NbCo2Si (Fm-3m) was studied in DFT-LDA, where its atomic volume equals 11.9 Å³/atom.
rhombohedral C3H12GaN (R3m) (external pressure of 2 GPa) was studied in r2SCAN+D4, where its atomic volume equals 8.1 Å³/atom. In experiments on C3H12GaN (R3m) at ambient pressure, the volume is 9.78 Å³/atom (150 K, diffraction).
Within r2SCAN meta-GGA, tetragonal Al4CN2S (I-42m) is found to have a K0 of 160 GPa.
Within rVV10, monoclinic CBr4 (external pressure of 4 GPa) (remark: without LO-TO splitting) is found to have a top zone-centre optical mode of 618 cm⁻¹.
tetragonal AuCuK2Cl6 (I4/mmm) (+0.5% (001) biaxial strain) was studied in HSE06 hybrid DFT (remark: doubtful: the step to a band edge, which was taken from another method's bands, may not hold here), where its calculated min. direct gap equals 1.098 eV.
monoclinic Pb3Cd2ZnV (C2/m) was studied in vdW-DF2 (remark: not the ground state), where its calculated band-gap energy equals 0.00 eV.
LaYO2Te (I4mm) was studied in r2SCAN+rVV10, where its conduction-band effective mass equals 4.55 m_e.
TaZnAl2 (P4/mmm) was studied in MS2, where its formation enthalpy equals -0.17 eV atom⁻¹.
Within r2SCAN meta-GGA, monoclinic FeScNa2O4 (P2/m) is found to have an average of the 6 shortest interatomic distances from the Fe site of 2.078 Å.
orthorhombic TlSnAgS3 (Cmcm) was studied in MS-B86bl, where its atomic volume equals 24.9 Å³/atom.
Within rev-vdW-DF2, triclinic P8Se11O (P1) (remark: doubtful) is found to have a conduction-band effective mass of 0.66 m_e.
hexagonal CuPdCo4 (P-6) was studied in r2SCAN meta-GGA, where its net magnetization equals 1.31 μB/atom.
Within HSE06 hybrid DFT, tetragonal Bi2NiRuTi2 (I-42d) (+1.6% (001) biaxial strain) is found to have an a-axis lattice constant of 6.215 Å, a c of 12.03 Å, a density of 9.627 g/cm^3, a nearest-neighbor distance averaged over all atoms of 2.607 Å, a minimum distance from Bi to its nearest neighbors of 2.601 Å and a distance from Bi to its farthest first-shell neighbor of 3.128 Å.
Within DFT-LDA, rhombohedral CrV2TiC4 (R3m) is found to have an electronic DOS in a window of about ±0.2 eV centered on the Fermi energy of 0.496 states/eV per atom.
Within r2SCAN meta-GGA, Mg2AlO4 (I4/mmm) is found to have an atomic volume of 9.8 Å³/atom.
tetragonal Sn4ZnPt3La2 (P-4m2) was studied in r2SCAN meta-GGA, where its electronic DOS in a window of about ±0.2 eV centered on the Fermi energy equals 0.373 states/eV per atom.
zircon-type ScVO4 (I41/amd) (-3% biaxial strain in the (110) plane) was studied in HSE06 hybrid DFT, where its calculated band-gap energy equals 4.35 eV. Measurements on unstrained ScVO4 (I41/amd) find an optical gap of 3.49 eV (77 K, lowest band of the luminescence excitation spectrum).
orthorhombic SnAu2In5Sb (Imm2) was studied in OFR2, where its formation enthalpy equals -0.12 eV atom⁻¹.
Within r2SCAN meta-GGA, cubic AlAgPtSc (F-43m) (using the ScPtCuAl cell parameters) is found to have a K0 of 198 GPa.
monoclinic GePSe (C2/m) was studied in rev-vdW-DF2 (remark: doubtful: the gap is so narrow that the bands may be crossed or inverted), where its calculated band-gap energy equals 0.14 eV.
Within r2SCAN meta-GGA, scheelite-type YVO4 (I41/a) (-1.5% uniaxial strain along [001]) is found to have an elastic strain energy of 1.560 meV/atom and a uniaxial stress σ (positive in tension) of -2.613 GPa.
Ta2W5 (C2/m) was studied in optB88-vdW, where its calculated band-gap energy equals 0.00 eV.
Within r2SCAN meta-GGA, rhombohedral CuHfF6 (R-3) is found to have an atomic volume of 13.8 Å³/atom.
Within MACE-MPA-0 (machine-learned potential), tetragonal Zr4NO (I4_1md) (-3% [001] uniaxial strain) is found to have an atomic volume of 16.2 Å³/atom.
Within r2SCAN meta-GGA, NiPd5Cd2 (I4/mmm) is found to have a net magnetization of 0.18 μB/atom.
Within sX-LDA, orthorhombic Th4N2Sb2SO (C222) (using the Th4N2Bi2SO cell parameters) is found to have an E_onset (α = 10 μm⁻¹) of 1.190 eV, a reflectance R at λ = 589 nm of 38.48 %, a refractive index n (λ = 589 nm) of 3.906, a 589 nm extinction coefficient of 1.154, a refractive index n (λ = 193 nm) of 1.554 and a 193 nm extinction coefficient of 1.690.
orthorhombic InAg6Mg5 (Immm) was studied in PET-MAD-S 1.6 (machine-learned potential), where its formation enthalpy equals -0.20 eV atom⁻¹.
tetragonal FeV (P4/mmm) was studied in DFT (PBEsol) (remark: doubtful: the cell is unstable against strain in DFT), where its elastic modulus C11 equals 361.5 GPa, its elastic modulus C12 equals 144.8 GPa, its elastic modulus C13 equals 172.6 GPa, its elastic modulus C33 equals 234.7 GPa and its elastic modulus C44 equals 51.14 GPa.
Within r2SCAN meta-GGA, hexagonal Al3Au2IrHf3 (P-62m) (external pressure of 4 GPa) is found to have an a-axis lattice constant of 6.641 Å, a c of 4.067 Å, a density of 12.86 g/cm^3, a nearest-neighbor distance averaged over all atoms of 2.630 Å, a minimum distance from Au to its nearest neighbors of 2.578 Å and a distance from Au to its farthest first-shell neighbor of 2.856 Å.
Within HSE06 hybrid DFT, orthorhombic Pd2Ta2GeSi (Pmc2_1) is found to have a formation enthalpy of -0.64 eV atom⁻¹.
Within r2SCAN meta-GGA, MnP-type MoAs (remark: doubtful: two programs disagree under PBEsol) is found to have a 589 nm extinction coefficient of 2.447.
Ba3FeNb2O9 (P-3m1) was studied in r2SCAN meta-GGA, where its spin polarization ratio near the Fermi energy equals -97.97 % and its maximum spin magnetic moment on a single atom equals 3.706 μ_B.